First-principles data

Crystal, Symmetry, Method, Remark, Result, experimental value
NpRb₂I₄Br₂, C2/m, DFT-HSE06, -, calculated direct gap E_g^dir 2.37 eV, -
Mo₂WNbB₄, Amm2, DFT-r2SCAN, -, "plasma frequency ω_p 5.46 eV; rms band velocity at the Fermi level 5.70 ×10⁵ m/s; resistivity–mean free path product (ρλ) 10.3 ×10⁻¹⁶ Ω m²; ħω_p,min 5.40 eV; ħω_p (max) 5.57 eV; resistivity scaling figure of merit ρλ for the best axis 9.34 ×10⁻¹⁶ Ω m²", -
Pr₄O₄Se₃, Amm2, DFT-HSE06, 4f levels left out, calculated band-gap energy 2.23 eV, band gap = 1.87 eV (diffuse reflectance)
SnTl₂As₂S₆, P3̄, r²SCAN+rVV10, -, elastic tensor component C15 2.1 GPa, -
GaSr₄P₄, P4₂/nmc, r²SCAN+rVV10, -, calculated band-gap energy 0.00 eV, -
GaZn₄Ba₂Si₃, P4̄m2, DFT-r2SCAN, -, minimum Zn–Si interatomic distance 2.56 Å; minimum Zn–Ga interatomic distance 2.62 Å; minimum Ba–Si interatomic distance 3.36 Å, -
HfMnRh6, P4/mmm, DFT-r2SCAN, -, average partial charge on hafnium by Bader partitioning 1.79 e; average partial charge on manganese by Bader partitioning 0.92 e; average partial charge on rhodium by Bader partitioning -0.45 e, -
Ir₃SrGe₇, R3̄c, DFT-r2SCAN, -, average partial charge on strontium by Bader partitioning 1.38 e; average partial charge on iridium by Bader partitioning -0.97 e; average partial charge on germanium by Bader partitioning 0.22 e, -